DFT results

| Crystal | Space group | Case | Functional | Remark | Result | experimental value |
|---|---|---|---|---|---|---|
| rhombohedral bismuth aluminum gallium oxide (Bi2AlGaO6) | R3 | - | MACE-MPA-0 (machine-learned potential) | - | K_0 113 GPa | - |
| GeGa2Te4 | - | freestanding sheet | GGA-PBEsol | - | average distance from each atom to its closest neighbor 2.759 Å; thickness d from the bottommost to the topmost atom 10.09 Å; unit-cell parameter a 3.999 Å; mean distance between the gallium site and the 6 closest atoms 2.838 Å | - |
| tetragonal intermetallic PtNiCuAl | P4mm | - | MACE-MPA-0 (machine-learned potential) | - | volume per atom 13.1 A^3/atom | - |
| monoclinic tin molybdenum telluride (SnMoTe4) | P2/m | - | rev-vdW-DF2 | - | electronic density of states near the Fermi level (within about 0.2 eV) 0.662 states/eV per atom | - |
| orthorhombic iridium nickel silicide (IrNiSi2) | Pmn2_1 | -3% biaxial strain parallel to (001) | GGA-PBEsol | - | volume per atom 12.8 A^3/atom | - |
| tetragonal barium manganese antimonide (BaMn2Sb2) | I4/mmm | -2.4% [110] uniaxial strain | GGA-PBEsol | not the ground state | calculated E_g 0.00 eV | unstrained BaMn2Sb2 (tetragonal ThCr2Si2-type, I4/mmm): band gap = 0.41 eV (four-probe electrical resistivity) |
| tetragonal tin phosphide (Sn2P) | I4_1/amd | - | MACE-MPA-0 (machine-learned potential) | - | volume per atom 24.3 A^3/atom | - |
| tetragonal intermetallic SrAl4 | I4/mmm | - | GGA-PBE | - | electronic density of states near the Fermi level (within about 0.2 eV) 0.252 states/eV per atom; isotropically averaged Drude plasma energy 4.305 eV; intraband plasma frequency ω_p (E ∥ ab) 5.001 eV; ħω_p,c 2.361 eV; bulk resistivity × MFP, directional mean 22.07 10⁻¹⁶ Ω m²; resistivity–mean free path product in the basal plane 16.84 10⁻¹⁶ Ω m² | - |